Relaxed structures from a DFT study of interstitial Ti in GaAs (F-43m)

They can include metastable forms, forms that only their symmetry keeps from distorting, and reference structures, such as a clean host or a free molecule. Many lattices were held, and may come from another functional.

A supercell with the defect (32 As, 32 Ga and 1 Ti atoms, charge +1, net moment 3 μB), relaxed in r2SCAN:
65
Lattice="0 11.3437 0 -11.3437 0 0 0 0 11.3437" pbc="T T T"
Ga -2.838 2.848 0.013
Ga -0.013 5.673 0.013
Ga -8.496 8.507 0.013
Ga -5.672 11.331 0.013
Ga -8.411 2.933 0.098
Ga -0.098 11.246 0.098
As -9.926 1.419 1.439
As -4.254 1.419 1.413
As -1.423 4.26 1.423
As -9.926 7.091 1.413
As -4.254 7.091 1.422
As -7.085 9.922 1.423
As -7.034 4.311 1.474
As -1.474 9.871 1.474
Ga -0.013 2.848 2.838
Ga -2.839 5.674 2.839
Ga -5.671 8.506 2.839
Ga -8.496 11.331 2.838
Ga -2.856 0.016 2.855
Ga -5.654 2.82 2.855
Ga -8.525 5.69 2.855
Ga -11.329 8.489 2.855
As -7.094 1.419 4.254
As -1.414 1.419 4.254
As -9.926 4.251 4.254
As -4.254 4.259 4.254
As -7.086 7.091 4.254
As -1.422 7.091 4.254
As -9.926 9.931 4.254
As -4.254 9.923 4.254
Ga -5.654 0.016 5.654
Ga -8.496 2.848 5.672
Ga -2.856 2.82 5.654
Ga -11.329 5.69 5.654
Ga -5.671 5.674 5.671
Ga -8.524 8.489 5.654
Ga -2.839 8.506 5.671
Ga -0.013 11.331 5.672
As -1.474 4.311 7.033
As -7.034 9.871 7.034
As -9.926 1.419 7.069
As -4.254 1.419 7.094
As -7.085 4.26 7.085
As -9.926 7.091 7.094
As -4.254 7.091 7.086
As -1.423 9.922 7.085
Ga -0.098 2.933 8.411
Ga -8.412 11.246 8.412
Ga -5.672 2.848 8.496
Ga -8.496 5.673 8.496
Ga -2.856 5.69 8.524
Ga -5.654 8.489 8.524
Ga -0.013 8.507 8.496
Ga -2.838 11.331 8.496
Ti -9.926 1.419 9.926
As -7.069 1.419 9.926
As -1.439 1.419 9.926
As -9.926 4.276 9.926
As -4.254 4.251 9.926
As -7.094 7.091 9.926
As -1.414 7.091 9.926
As -9.926 9.906 9.926
As -4.254 9.931 9.926
Ga -5.654 5.69 11.329
Ga -2.855 8.489 11.329

A supercell with the defect (108 As, 108 Ga and 1 Ti atoms, charge +1, net moment 3 μB), relaxed in r2SCAN:
217
Lattice="0 17.0155 0 -17.0155 0 0 0 0 17.0155" pbc="T T T"
Ga -5.676 -0.001 0.001
Ga -8.504 2.837 0.001
Ga -2.843 2.851 0.014
Ga -5.676 5.676 0.003
Ga -0.015 5.679 0.015
Ga -14.179 8.512 0.001
Ga -8.502 8.513 -0.001
Ga -2.84 8.512 0.004
Ga -11.34 11.34 0.003
Ga -5.677 11.339 0
Ga -0.001 11.34 0.001
Ga -14.164 14.173 0.014
Ga -8.504 14.176 0.004
Ga -11.337 17.001 0.015
Ga -14.08 2.936 0.101
Ga -0.098 16.917 0.099
As -15.598 1.418 1.442
As -9.92 1.415 1.418
As -4.26 1.421 1.418
As -7.091 4.255 1.42
As -1.427 4.262 1.427
As -15.601 7.096 1.418
As -9.916 7.1 1.422
As -4.257 7.092 1.42
As -12.761 9.924 1.42
As -7.09 9.926 1.421
As -1.42 9.927 1.42
As -15.595 12.756 1.418
As -9.924 12.759 1.42
As -4.264 12.752 1.423
As -12.754 15.589 1.427
As -7.089 15.596 1.42
As -12.7 4.316 1.479
As -1.479 15.537 1.479
Ga -5.676 2.84 2.84
Ga -0.014 2.851 2.843
Ga -8.504 5.674 2.838
Ga -2.846 5.681 2.846
Ga -11.342 8.512 2.838
Ga -5.673 8.509 2.838
Ga -0.004 8.512 2.84
Ga -14.176 11.34 2.84
Ga -8.506 11.342 2.838
Ga -2.838 11.34 2.838
Ga -11.335 14.17 2.846
Ga -5.676 14.178 2.838
Ga -14.164 17.002 2.843
Ga -8.504 17.012 2.84
Ga -2.863 0.017 2.863
Ga -11.317 2.819 2.863
Ga -14.197 5.699 2.863
Ga -16.998 14.153 2.863
As -12.762 1.415 4.261
As -7.09 1.418 4.256
As -1.418 1.421 4.26
As -15.601 4.254 4.261
As -9.916 4.258 4.263
As -4.257 4.254 4.257
As -12.758 7.099 4.263
As -7.09 7.091 4.256
As -1.42 7.092 4.257
As -15.598 9.925 4.256
As -9.925 9.926 4.256
As -4.256 9.925 4.256
As -12.762 12.758 4.257
As -7.091 12.76 4.256
As -1.423 12.752 4.264
As -15.595 15.598 4.26
As -9.924 15.596 4.257
As -4.264 15.593 4.264
Ga -5.677 0 5.677
Ga -0.001 -0.001 5.676
Ga -14.179 2.837 5.676
Ga -8.503 2.836 5.677
Ga -2.84 2.84 5.676
Ga -11.341 5.674 5.675
Ga -5.673 5.674 5.673
Ga -0.003 5.676 5.676
Ga -14.18 8.513 5.677
Ga -8.507 8.509 5.673
Ga -2.838 8.509 5.673
Ga -11.342 11.342 5.673
Ga -5.673 11.343 5.673
Ga 0 11.339 5.677
Ga -14.176 14.176 5.676
Ga -8.506 14.178 5.673
Ga -2.838 14.178 5.676
Ga -11.34 17.013 5.676
As -15.598 1.418 7.09
As -9.924 1.418 7.09
As -4.256 1.418 7.09
As -12.76 4.256 7.088
As -7.09 4.256 7.09
As -1.42 4.255 7.091
As -15.598 7.092 7.09
As -9.925 7.091 7.09
As -4.256 7.091 7.09
As -12.76 9.926 7.09
As -7.09 9.926 7.09
As -1.421 9.926 7.09
As -15.598 12.76 7.09
As -9.925 12.76 7.09
As -4.256 12.76 7.091
As -12.761 15.596 7.091
As -7.09 15.595 7.09
As -1.42 15.596 7.089
Ga -14.179 -0.001 8.504
Ga -8.502 0.001 8.502
Ga -11.34 2.84 8.503
Ga -5.677 2.836 8.503
Ga -0.001 2.837 8.504
Ga -14.176 5.676 8.503
Ga -8.506 5.675 8.506
Ga -2.838 5.674 8.504
Ga -11.341 8.51 8.506
Ga -5.673 8.509 8.507
Ga 0.001 8.513 8.502
Ga -14.18 11.339 8.503
Ga -8.507 11.343 8.507
Ga -2.838 11.342 8.506
Ga -11.342 14.178 8.504
Ga -5.673 14.178 8.506
Ga -0.004 14.176 8.504
Ga -2.84 17.012 8.504
As -12.762 1.421 9.919
As -7.09 1.418 9.924
As -1.418 1.415 9.92
As -15.594 4.254 9.919
As -9.923 4.255 9.923
As -4.264 4.258 9.916
As -12.761 7.093 9.923
As -7.091 7.091 9.925
As -1.422 7.1 9.916
As -15.598 9.926 9.924
As -9.925 9.925 9.925
As -4.256 9.926 9.925
As -12.758 12.752 9.916
As -7.09 12.76 9.925
As -1.42 12.759 9.924
As -15.601 15.597 9.92
As -9.916 15.594 9.916
As -4.257 15.596 9.924
Ga -11.316 0.019 11.316
Ga -8.503 2.84 11.339
Ga -2.863 2.819 11.317
Ga -14.165 2.851 11.337
Ga -16.997 5.7 11.316
Ga -11.334 5.682 11.334
Ga -5.675 5.674 11.341
Ga -14.176 8.513 11.34
Ga -8.506 8.51 11.341
Ga -2.838 8.512 11.342
Ga -11.342 11.341 11.341
Ga -5.673 11.342 11.342
Ga -0.003 11.34 11.34
Ga -14.197 14.153 11.317
Ga -8.504 14.178 11.342
Ga -2.846 14.17 11.335
Ga -5.676 17.013 11.34
Ga -0.015 17.001 11.337
As -15.599 1.417 12.738
As -1.479 4.316 12.7
As -12.7 15.537 12.7
As -9.919 1.421 12.762
As -4.261 1.415 12.762
As -12.753 4.262 12.753
As -7.088 4.256 12.76
As -15.594 7.097 12.762
As -9.923 7.093 12.761
As -4.264 7.099 12.758
As -12.76 9.927 12.76
As -7.09 9.926 12.76
As -1.42 9.924 12.761
As -15.601 12.755 12.762
As -9.916 12.752 12.758
As -4.257 12.758 12.762
As -7.091 15.596 12.761
As -1.427 15.589 12.754
Ga -0.101 2.936 14.08
Ga -14.08 16.915 14.08
Ga -8.504 -0.001 14.179
Ga -5.676 2.837 14.179
Ga -11.337 2.851 14.165
Ga -14.165 5.679 14.165
Ga -8.503 5.676 14.176
Ga -2.863 5.699 14.197
Ga -11.34 8.513 14.176
Ga -5.677 8.513 14.18
Ga -0.001 8.512 14.179
Ga -14.179 11.34 14.179
Ga -8.503 11.339 14.18
Ga -2.84 11.34 14.176
Ga -11.317 14.153 14.197
Ga -5.676 14.176 14.176
Ga -0.014 14.173 14.164
Ga -2.843 17.002 14.164
Ti -15.597 1.419 15.597
As -12.738 1.417 15.599
As -7.09 1.418 15.598
As -1.441 1.418 15.598
As -15.599 4.277 15.599
As -9.919 4.254 15.594
As -4.261 4.254 15.601
As -12.762 7.097 15.594
As -7.09 7.092 15.598
As -1.418 7.096 15.601
As -15.598 9.926 15.598
As -9.924 9.926 15.598
As -4.256 9.925 15.598
As -12.762 12.755 15.601
As -7.09 12.76 15.598
As -1.418 12.756 15.595
As -15.598 15.574 15.598
As -9.92 15.597 15.601
As -4.26 15.598 15.595
Ga -11.316 5.7 16.997
Ga -2.863 14.153 16.998

A supercell with the defect (32 As, 32 Ga and 1 Ti atoms, charge +1, net moment 3 μB), relaxed in HSE06 with r2SCAN's correction to the forces for the k-mesh:
65
Lattice="0 11.3332 0 -11.3332 0 0 0 0 11.3332" pbc="T T T"
Ga -2.833 2.844 0.012
Ga -0.012 5.665 0.012
Ga -8.49 8.501 0.013
Ga -5.669 11.322 0.012
Ga -8.403 2.931 0.096
Ga -0.099 11.235 0.099
As -9.916 1.418 1.432
As -4.25 1.418 1.411
As -1.422 4.255 1.422
As -9.917 7.084 1.411
As -4.251 7.084 1.421
As -7.079 9.913 1.422
As -7.027 4.308 1.474
As -1.475 9.859 1.475
Ga -0.013 2.844 2.833
Ga -2.836 5.668 2.836
Ga -5.666 8.498 2.836
Ga -8.49 11.322 2.833
Ga -2.853 0.016 2.853
Ga -5.649 2.817 2.853
Ga -8.517 5.686 2.853
Ga -11.319 8.481 2.853
As -7.089 1.417 4.25
As -1.412 1.418 4.25
As -9.917 4.246 4.25
As -4.25 4.255 4.25
As -7.08 7.084 4.25
As -1.421 7.084 4.25
As -9.917 9.923 4.25
As -4.25 9.914 4.25
Ga -5.65 0.015 5.649
Ga -2.853 2.817 5.649
Ga -11.319 5.685 5.649
Ga -8.517 8.481 5.649
Ga -8.489 2.845 5.668
Ga -5.666 5.669 5.666
Ga -2.836 8.499 5.666
Ga -0.012 11.322 5.669
As -1.475 4.308 7.027
As -7.027 9.86 7.027
As -9.915 1.419 7.067
As -4.25 1.417 7.089
As -7.078 4.256 7.078
As -9.917 7.084 7.089
As -4.25 7.084 7.08
As -1.422 9.913 7.079
Ga -0.096 2.931 8.403
Ga -8.403 11.238 8.403
Ga -5.668 2.845 8.489
Ga -8.489 5.667 8.489
Ga -2.853 5.686 8.517
Ga -5.649 8.481 8.517
Ga -0.013 8.501 8.49
Ga -2.833 11.322 8.49
Ti -9.917 1.417 9.917
As -7.067 1.419 9.915
As -1.432 1.418 9.916
As -4.25 4.246 9.917
As -9.915 4.267 9.915
As -7.089 7.084 9.917
As -1.412 7.084 9.917
As -9.916 9.902 9.916
As -4.25 9.923 9.917
Ga -5.65 5.685 11.319
Ga -2.853 8.481 11.319

A supercell with the defect (32 As, 32 Ga and 1 Ti atoms, charge +1, net moment 3 μB), relaxed in PBEsol with r2SCAN's correction to the forces for the k-mesh:
65
Lattice="0 11.3667 0 -11.3667 0 0 0 0 11.3667" pbc="T T T"
Ga -2.835 2.853 0.009
Ga -0.013 5.68 0.013
Ga -8.514 8.532 0.009
Ga -5.688 11.354 0.013
Ga -8.426 2.941 0.101
Ga -0.101 11.267 0.101
As -9.947 1.421 1.421
As -4.262 1.423 1.411
As -1.428 4.27 1.427
As -9.945 7.106 1.411
As -4.263 7.105 1.425
As -7.098 9.94 1.428
As -7.042 4.326 1.48
As -1.482 9.885 1.483
Ga -0.009 2.853 2.835
Ga -2.846 5.685 2.846
Ga -5.683 8.522 2.846
Ga -8.514 11.358 2.835
Ga -2.862 0.02 2.862
Ga -5.665 2.824 2.861
Ga -8.544 5.703 2.861
Ga -11.348 8.506 2.862
As -7.114 1.423 4.262
As -1.411 1.423 4.262
As -9.946 4.254 4.262
As -4.264 4.266 4.264
As -7.101 7.104 4.264
As -1.425 7.105 4.262
As -4.263 9.943 4.263
As -9.945 9.957 4.262
Ga -5.663 0.022 5.663
Ga -8.519 2.849 5.692
Ga -2.861 2.824 5.665
Ga -11.346 5.705 5.663
Ga -5.684 5.684 5.684
Ga -8.544 8.507 5.665
Ga -2.846 8.522 5.683
Ga -0.013 11.355 5.688
As -1.48 4.326 7.042
As -7.042 9.888 7.042
As -9.951 1.417 7.103
As -4.263 1.423 7.114
As -7.101 4.267 7.101
As -9.945 7.105 7.114
As -4.264 7.104 7.101
As -1.428 9.94 7.098
Ga -0.101 2.941 8.426
Ga -8.426 11.267 8.427
Ga -5.692 2.849 8.518
Ga -8.518 5.676 8.518
Ga -2.861 5.703 8.544
Ga -5.665 8.507 8.544
Ga -0.009 8.532 8.514
Ga -2.835 11.358 8.514
Ti -9.946 1.422 9.945
As -1.421 1.421 9.947
As -4.263 4.254 9.945
As -7.114 7.105 9.945
As -1.411 7.106 9.945
As -9.947 9.947 9.947
As -4.262 9.957 9.945
As -7.103 1.417 9.951
As -9.951 4.265 9.951
Ga -5.663 5.705 11.346
Ga -2.862 8.506 11.348
